compound, space group, measured, theory, remark, result
ZnO, #186, "ZnO (wurtzite, P63mc): thermal conductivity 60 W/(m K) (in the basal plane), thermal conductivity 69 W/(m K) (along c)", DFT-r2SCAN, -, "κ_lat along the a axis at 300 K from the phonon Boltzmann equation in r2SCAN 37.46 W/m-K; b-axis κl at T = 300 K obtained by solving the BTE with the r²SCAN functional 37.46 W/m-K; lattice thermal conductivity along [001] at 300 K obtained by solving the BTE with r2SCAN force constants 36.99 W/m-K; Λ at κ_cum/κL = 0.5 (r2SCAN phonon BTE, 300 K) 98.2 nm; κL (avg., isotopically pure, 300 K, r2SCAN-BTE) 41.19 W/m-K; four-phonon scattering fraction for heat-carrying modes at 300 K from the Boltzmann transport equation with r2SCAN 13.0 %"
AlN, -, "thermal conductivity 170 W/(m K) (manufacturer's data), thermal conductivity 2.85 W/(cm K), or 285 W/(m K) (wurtzite, 300 K, highest measured value)", DFT-r2SCAN, -, "κ_lat along the a axis at 300 K from the phonon Boltzmann equation in r2SCAN 349.49 W/m-K; b-axis κl at T = 300 K obtained by solving the BTE with the r²SCAN functional 349.49 W/m-K; lattice thermal conductivity along [001] at 300 K obtained by solving the BTE with r2SCAN force constants 311.76 W/m-K; Λ at κ_cum/κL = 0.5 (r2SCAN phonon BTE, 300 K) 272.7 nm; κL (avg., isotopically pure, 300 K, r2SCAN-BTE) 337.22 W/m-K; four-phonon scattering fraction for heat-carrying modes at 300 K from the Boltzmann transport equation with r2SCAN 2.1 %"
rock-salt InN, #225, "InN (wurtzite, P63mc): thermal conductivity 1 W/(cm K) (300 K)", DFT-r2SCAN, -, "κ_lat along the a axis at 300 K from the phonon Boltzmann equation in r2SCAN 14.48 W/m-K; b-axis κl at T = 300 K obtained by solving the BTE with the r²SCAN functional 14.48 W/m-K; lattice thermal conductivity along [001] at 300 K obtained by solving the BTE with r2SCAN force constants 14.48 W/m-K; Λ at κ_cum/κL = 0.5 (r2SCAN phonon BTE, 300 K) 55.8 nm; κL (avg., isotopically pure, 300 K, r2SCAN-BTE) 14.50 W/m-K; 4ph share of heat-carrying phonon scattering at T = 300 K in r2SCAN 10 %"
MgZn7O8, Cm, -, DFT-r2SCAN, -, "κ_lat along the a axis at 300 K from the phonon Boltzmann equation in r2SCAN 28.12 W/m-K; b-axis κl at T = 300 K obtained by solving the BTE with the r²SCAN functional 26.08 W/m-K; lattice thermal conductivity along [001] at 300 K obtained by solving the BTE with r2SCAN force constants 28.19 W/m-K; Λ at κ_cum/κL = 0.5 (r2SCAN phonon BTE, 300 K) 157.1 nm; κL (avg., isotopically pure, 300 K, r2SCAN-BTE) 29.24 W/m-K; four-phonon scattering fraction for heat-carrying modes at 300 K from the Boltzmann transport equation with r2SCAN 9.5 %"
Cu3PSe3S, #8, -, DFT-r2SCAN, -, "κ_lat along the a axis at 300 K from the phonon Boltzmann equation in r2SCAN 2.62 W/m-K; b-axis κl at T = 300 K obtained by solving the BTE with the r²SCAN functional 2.87 W/m-K; lattice thermal conductivity along [001] at 300 K obtained by solving the BTE with r2SCAN force constants 3.08 W/m-K; Λ at κ_cum/κL = 0.5 (r2SCAN phonon BTE, 300 K) 109.3 nm; κL (avg., isotopically pure, 300 K, r2SCAN-BTE) 2.88 W/m-K; four-phonon scattering fraction for heat-carrying modes at 300 K from the Boltzmann transport equation with r2SCAN 12.4 %"
InMg2PN4, #31, -, DFT-r2SCAN, -, "κ_lat along the a axis at 300 K from the phonon Boltzmann equation in r2SCAN 33.16 W/m-K; b-axis κl at T = 300 K obtained by solving the BTE with the r²SCAN functional 25.15 W/m-K; lattice thermal conductivity along [001] at 300 K obtained by solving the BTE with r2SCAN force constants 33.76 W/m-K; Λ at κ_cum/κL = 0.5 (r2SCAN phonon BTE, 300 K) 361.1 nm; κL (avg., isotopically pure, 300 K, r2SCAN-BTE) 31.23 W/m-K; four-phonon scattering fraction for heat-carrying modes at 300 K from the Boltzmann transport equation with r2SCAN 2.1 %"
ZnGeAs2, #33, ZnGeAs2 (I-42d): thermal conductivity 11 W/(m K) (300 K), DFT-r2SCAN, -, "κ_lat along the a axis at 300 K from the phonon Boltzmann equation in r2SCAN 16.85 W/m-K; b-axis κl at T = 300 K obtained by solving the BTE with the r²SCAN functional 16.45 W/m-K; lattice thermal conductivity along [001] at 300 K obtained by solving the BTE with r2SCAN force constants 16.94 W/m-K; Λ at κ_cum/κL = 0.5 (r2SCAN phonon BTE, 300 K) 218.2 nm; κL (avg., isotopically pure, 300 K, r2SCAN-BTE) 17.23 W/m-K; four-phonon scattering fraction for heat-carrying modes at 300 K from the Boltzmann transport equation with r2SCAN 8.2 %"
GaIn2Cu3Se6, #5, -, DFT-r2SCAN, -, "κ_lat along the a axis at 300 K from the phonon Boltzmann equation in r2SCAN 5.40 W/m-K; b-axis κl at T = 300 K obtained by solving the BTE with the r²SCAN functional 5.76 W/m-K; lattice thermal conductivity along [001] at 300 K obtained by solving the BTE with r2SCAN force constants 5.63 W/m-K; Λ at κ_cum/κL = 0.5 (r2SCAN phonon BTE, 300 K) 221.2 nm; κL (avg., isotopically pure, 300 K, r2SCAN-BTE) 5.62 W/m-K; 4ph share of heat-carrying phonon scattering at T = 300 K in r2SCAN 16 %"
AlAsO4, #63, -, DFT-r2SCAN, -, "κ_lat along the a axis at 300 K from the phonon Boltzmann equation in r2SCAN 22.02 W/m-K; b-axis κl at T = 300 K obtained by solving the BTE with the r²SCAN functional 19.06 W/m-K; lattice thermal conductivity along [001] at 300 K obtained by solving the BTE with r2SCAN force constants 13.56 W/m-K; Λ at κ_cum/κL = 0.5 (r2SCAN phonon BTE, 300 K) 44.1 nm; κL (avg., isotopically pure, 300 K, r2SCAN-BTE) 18.23 W/m-K; four-phonon scattering fraction for heat-carrying modes at 300 K from the Boltzmann transport equation with r2SCAN 3.0 %"
SnNiTh, #62, -, DFT-r2SCAN, "without scattering by electrons; metallic, and in good metals electrons carry most of the heat; the lattice part leaves out scattering by electrons, so may be too high", "κ_lat along the a axis at 300 K from the phonon Boltzmann equation in r2SCAN 1.20 W/m-K; b-axis κl at T = 300 K obtained by solving the BTE with the r²SCAN functional 1.79 W/m-K; lattice thermal conductivity along [001] at 300 K obtained by solving the BTE with r2SCAN force constants 1.37 W/m-K; κL (avg., isotopically pure, 300 K, r2SCAN-BTE) 1.46 W/m-K; phonon thermal conductivity κph in the direction where it is highest, from the Boltzmann equation with r2SCAN at 300 K 1.79 W/m-K"
SnMgN2, #166, -, r2SCAN+rVV10, -, "κ_lat along the a axis at 300 K from the phonon Boltzmann equation in r2SCAN 20.84 W/m-K; b-axis κl at T = 300 K obtained by solving the BTE with the r²SCAN functional 20.84 W/m-K; lattice thermal conductivity along [001] at 300 K obtained by solving the BTE with r2SCAN force constants 16.05 W/m-K; Λ at κ_cum/κL = 0.5 (r2SCAN phonon BTE, 300 K) 65.7 nm; κL (avg., isotopically pure, 300 K, r2SCAN-BTE) 20.11 W/m-K; four-phonon scattering fraction for heat-carrying modes at 300 K from the Boltzmann transport equation with r2SCAN 4.7 %"
ZnGeTeO6, #149, -, DFT-r2SCAN, -, "κ_lat along the a axis at 300 K from the phonon Boltzmann equation in r2SCAN 8.81 W/m-K; b-axis κl at T = 300 K obtained by solving the BTE with the r²SCAN functional 8.81 W/m-K; lattice thermal conductivity along [001] at 300 K obtained by solving the BTE with r2SCAN force constants 5.38 W/m-K; Λ at κ_cum/κL = 0.5 (r2SCAN phonon BTE, 300 K) 26.4 nm; κL (avg., isotopically pure, 300 K, r2SCAN-BTE) 7.81 W/m-K; four-phonon scattering fraction for heat-carrying modes at 300 K from the Boltzmann transport equation with r2SCAN 14.1 %"
CuCaSF, #129, -, DFT-r2SCAN, -, "κ_lat along the a axis at 300 K from the phonon Boltzmann equation in r2SCAN 2.49 W/m-K; b-axis κl at T = 300 K obtained by solving the BTE with the r²SCAN functional 2.49 W/m-K; lattice thermal conductivity along [001] at 300 K obtained by solving the BTE with r2SCAN force constants 0.93 W/m-K; Λ at κ_cum/κL = 0.5 (r2SCAN phonon BTE, 300 K) 2.8 nm; κL (avg., isotopically pure, 300 K, r2SCAN-BTE) 1.98 W/m-K; four-phonon scattering fraction for heat-carrying modes at 300 K from the Boltzmann transport equation with r2SCAN 23.0 %"
WSi4As2P4, #11, -, r2SCAN+rVV10, "without scattering by electrons; metallic, and in good metals electrons carry most of the heat; the lattice part leaves out scattering by electrons, so may be too high", "κ_lat along the a axis at 300 K from the phonon Boltzmann equation in r2SCAN 51.72 W/m-K; b-axis κl at T = 300 K obtained by solving the BTE with the r²SCAN functional 50.62 W/m-K; lattice thermal conductivity along [001] at 300 K obtained by solving the BTE with r2SCAN force constants 1.66 W/m-K; κL (avg., isotopically pure, 300 K, r2SCAN-BTE) 35.53 W/m-K; highest directional κL at 300 K (r2SCAN+vdW) 51.7 W/m-K"
CuCd2GaS4, Cm, -, DFT-r2SCAN, -, "κ_lat along the a axis at 300 K from the phonon Boltzmann equation in r2SCAN 2.33 W/m-K; b-axis κl at T = 300 K obtained by solving the BTE with the r²SCAN functional 3.08 W/m-K; lattice thermal conductivity along [001] at 300 K obtained by solving the BTE with r2SCAN force constants 1.88 W/m-K; Λ at κ_cum/κL = 0.5 (r2SCAN phonon BTE, 300 K) 47.9 nm; κL (avg., isotopically pure, 300 K, r2SCAN-BTE) 2.50 W/m-K; four-phonon scattering fraction for heat-carrying modes at 300 K from the Boltzmann transport equation with r2SCAN 22.2 %"
Sn2ZnCdCu4S8, #111, -, DFT-r2SCAN, -, "κ_lat along the a axis at 300 K from the phonon Boltzmann equation in r2SCAN 7.42 W/m-K; b-axis κl at T = 300 K obtained by solving the BTE with the r²SCAN functional 7.42 W/m-K; lattice thermal conductivity along [001] at 300 K obtained by solving the BTE with r2SCAN force constants 5.97 W/m-K; Λ at κ_cum/κL = 0.5 (r2SCAN phonon BTE, 300 K) 177.0 nm; κL (avg., isotopically pure, 300 K, r2SCAN-BTE) 7.04 W/m-K; four-phonon scattering fraction for heat-carrying modes at 300 K from the Boltzmann transport equation with r2SCAN 18.9 %"